DFT-HSE06 predicts that Hf3 N8 Zr3 (No. 59) has a magnetic moment per atom of 0.00 Bohr magnetons per atom.
DFT-r2SCAN gives La1 Pt2 Sr4(3 1 1) surface (No. 15) a surface energy σ of 0.51 J m-2.
DFT-HSE06 predicts that Ga2 Sn1 Tc1 (No. 14) has a calculated direct gap E$_g$^dir of 0.92 eV.
DFT-r2SCAN predicts that Ag1 B6 C6 Li5 (No. 166) has a bulk modulus B$_0$ of 163 GPa.
r2SCAN, harmonic predicts that Li1 Mo3 N4 (No. 160) has a min. optical phonon freq. at Γ (DFT-r2SCAN, neg. if imag.) of 95 cm^-1, a r2SCAN wavenumber of the highest optical mode at Γ excluding the non-analytical term of 733 cm^-1, a lowest phonon frequency at cell-doubling wave vectors from r2SCAN (negative values denote imaginary modes) of 36 cm^-1, a frequency of the most unstable phonon mode from r2SCAN (negative, or 0 if all modes are stable) of 0 cm^-1, a maximum phonon frequency (r2SCAN) of 733 cm^-1 and a first moment of the normalized r2SCAN phonon density of states of 407 cm^-1.
r2SCAN+U gives O3 Ti2 Zr1 (No. 189) a magnetic moment per atom of 0.00 Bohr magnetons per atom.
r2SCAN, with independent particles predicts that epsilon-Ni$_3$N has a 193 nm k value of the film of 1.36 and a 193 nm refractive index (RI) of the film of 1.17.
DFT-r2SCAN gives Gd2 O3 (No. 12) a frequency of the lowest-lying optic mode at the zone centre of 51 cm^-1.
DFT-r2SCAN gives La6 O12 Te1 (No. 148) a magnetic moment per atom of 0.00 Bohr magnetons per atom.
DFT-PBEsol predicts that Ga1 Ge1 Li1 O6 Ti1 (No. 146) has an E$_{form}$ of -2.26 eV atom⁻¹.
DFT-r2SCAN gives L12 Pd3Pt (Pm-3m) a D$_{calc}$ of 14.22 g cm⁻³, an E$_{hull}$ (compound itself excluded from the hull) of 4 meV/atom, a cohesion energy of 4.52 eV atom⁻¹ and a DOS at E$_F$ of 1.35 per eV per atom.
G0W0 with spin-orbit coupling predicts that Mg1 O2 Zn1 (No. 156) has a calculated bandgap energy of 4.03 eV. Experimentally, Mg1 O2 Zn1 (alloy, P63mc) has a band gap of 4.5 eV (film).
r2SCAN+rVV10 gives Bi1 Ge1 Te3 (No. 148) a shear modulus μ of 14 GPa and a modulus of elasticity of 35 GPa.
Boltzmann equation in PET-MAD, on a structure that the potential relaxed and DFT didn't gives GaAl3Sb4 (P-43m) (temperature: 300) a mean LTC at 300 K (phonon Boltzmann equation, machine-learned force field) of 32.24 W/m-K, a largest principal value of the lattice thermal conductivity tensor at 300 K (machine learning interatomic potential, phonon BTE) of 32.24 W/m-K, a LTC in the most thermally resistive direction at 300 K from the phonon Boltzmann equation with MLIP force constants of 32.24 W/m-K, a ratio of maximum to minimum directional lattice thermal conductivity at 300 K from the Boltzmann transport equation with a machine learning interatomic potential of 1.00, an average lattice thermal conductivity without isotope scattering at 300 K from the Boltzmann transport equation with a machine-learned interatomic potential of 32.74 W/m-K and a mode-averaged relative phonon linewidth ⟨Γ/ω⟩ (MLFF + BTE, 300 K) of 0.40 %.
DFT-r2SCAN gives Cl2 Mo1 O2 (No. 12) a D$_{calc}$ of 2.99 g cm⁻³, an E$_{hull}$ (compound itself excluded from the hull) of -36 meV/atom and a cohesion energy of 4.41 eV atom⁻¹. In experiments on Cl2 Mo1 O2 (phase not stated), the density is 3.31 g/cm³ (290 K).
DFT-r2SCAN predicts that Hf1 N2 Nb1 (No. 194) has a D$_{calc}$ of 11.15 g cm⁻³, an E$_{hull}$ (compound itself excluded from the hull) of 126 meV/atom, a cohesion energy of 7.10 eV atom⁻¹ and a DOS at E$_F$ of 0.48 per eV per atom.